Simulation summary

monoclinic Hf2ZrS6 (C2/m) | HSE06@PBE | calculated band gap: 1.71 eV
trigonal TiS2 (P-3m1), 2D form, 2-layer stack | vdW-DF2 | calculated band gap: 0.00 eV [experiment: TiS2 (P-3m1): band gap = 1.0 eV (film, 1 layer, ARPES)]
monoclinic Mg2ZnCd3O6 (Cm) | HSE06 | calculated band gap: 1.82 eV
rhombohedral ordered Cd0.5Zn0.5Se (R3m) | HSE06@PBE | calculated band gap: 1.60 eV [experiment: Cd0.5Zn0.5Se (alloy, F-43m): band gap = 2.1 eV (experimental value quoted from Adachi's 2009 compilation)]
MnSTe (Pca21) | GGA-PBEsol | calculated band gap: 0.00 eV
alpha-Ti, (11-20) surface, 7.2 Å thick layer | LDA | calculated band gap: 0.00 eV [experiment: bulk Ti (P63/mmc): band gap = 0 eV (a metal, no gap)]
β-TaNO (P21/c) | GGA-PBE | calculated band gap: 1.92 eV [experiment: band gap = 2.5 eV (approximate value)]
trigonal ZrSeTe (P3m1) | BLYP | calculated band gap: 0.00 eV